DFT results

compound & symmetry & case & theory & remark & result & expt. \\
\hline
(11-20) LuCsS2 surface & P63/mmc, No. 194 & 9.9 Å film & rSCAN & - & ionization energy 4.2 eV & - \\
Nb3S3Te2Se & - & 2D slab & r2SCAN & doubtful & work function 5.2 eV & - \\
TiMoSi4 & F222 & (110) surface, 8.2 Å film & RPBE & - & work function 4.1 eV & - \\
Zr2CS MAX phase & - & Hf_Zr, 1 in 16 & r2SCAN+rVV10 & - & density of states within about 0.4 eV of the Fermi level 0.219 states/eV per atom & - \\
Sc3AlN4 & C2/m & - & r2SCAN & - & lattice constant a 10.31 Å; lattice constant b 3.113 Å; lattice constant c 5.414 Å; β of the conventional cell 99.63 ° & - \\
Pb2PtLi6 & P-62m, No. 189 & Ge_Pb, 1 in 6 & PBEsol & doubtful: the cells may differ in a second way, such as a distortion that only some of them made, so their differences needn't come from the stated change & mean distance from the doped site to its 11 nearest neighbours 2.834 Å & - \\
quartz-type GeO2 & - & - & PBE & - & formation energy -1.5 eV/atom & formation enthalpy -550 kJ/mol (298 K, thermochemical tables) \\
wurtzite LiCl & - & - & r2SCAN & doubtful: it includes the strain energy of another functional's geometry & formation energy -2.1 eV/atom & LiCl (cubic, Fm-3m): formation enthalpy -408 kJ/mol \\
WMoTe4 & P21/m & Se substituting for Te (site 3 of 4), 1 in 16 & r2SCAN+rVV10 & - & density of states within about 0.4 eV of the Fermi level 0.286 states/eV per atom & - \\
ZnMgSiO4 & I212121, No. 24 & v_Si^{0}, 28-atom cell & PBEsol & - & mean outward shift of the defect site's first shell of neighbours 0.198 Å; largest shift of a host atom 0.575 Å & - \\
(110) CaF2-type In2Au surface & - & 9.5 Å film & PBE & - & mean distance to the nearest neighbour 2.881 Å; distance between the film's outermost nuclei 7.443 Å; shortest distance between two atoms 2.836 Å & - \\
(100) SnHfO4 surface & Cmmm, No. 65 & 10.2 Å film & r2SCAN & - & surface energy 1.3 J/m2 & - \\